First-principles data

LiH (Fm-3m), +3% uniaxial strain along [110]
functional: PBE
remark: without LO-TO splitting
highest Γ-point phonon frequency: 632 cm⁻¹
experiment: unstrained LiH (Fm-3m): highest zone-centre phonon = 592.4 cm⁻¹